Crystal, Symmetry, System, Method, Result, observed
Hg3Sb2As4, "C2/c, #15", -, r2SCAN+rVV10, shear modulus G 13 GPa; E-modulus 34 GPa, -
Sr3Pd2As3, "Cmcm, #63", -, r2SCAN meta-GGA, magnetization M 0.0 μB per atom, -
HfSe2S, "P21/m, #11", -, HSE06 hybrid DFT, calculated band gap E_g 1.2 eV, -
Gd3AlO, Pm-3m, -, r2SCAN+rVV10, volume 22 A^3/atom, -
Ru16GaSi15, "Fm-3m, #225", (331) face, r2SCAN meta-GGA, specific surface energy 2.0 J m-2, -
Zr5Ge3B, "P63/mcm, #193", -, r2SCAN meta-GGA, volume 18 A^3/atom, -
Sc2CoAl8, "P4/mmm, #123", -, r2SCAN meta-GGA, calculated band gap E_g 0.0 eV, -
K6ZnS4, "P63mc, #186", -, r2SCAN+rVV10, heat of formation -1.3 eV per atom, -
rosiaite-type calcium metaantimonate, -, -, r2SCAN meta-GGA, volume 13 A^3/atom, "volume = 13.27 Å³/atom (294 K, diffraction)"
Zn2GeS4, I-42m, -, HSE06 hybrid DFT, calculated minimum direct band gap 3.62 eV; calculated fundamental gap including spin–orbit effects 3.60 eV, -
CBTSe, "Ama2, #40", -, r2SCAN+rVV10, crystallographic density D_x 5.55 g/cc; ΔE vs. competing phases 4 meV/atom; cohesive energy of the solid 3.95 eV per atom, "density = 5.501 g/cm³ (orthorhombic, calculated from X-ray cell)"
NaAlTe2, I4/mcm, -, "the study of doping limits (r2SCAN+rVV10, against HSE06's band edges)", n-type doping limit below the conduction band minimum 0.61 eV; p-type doping limit above the VBM -0.32 eV, -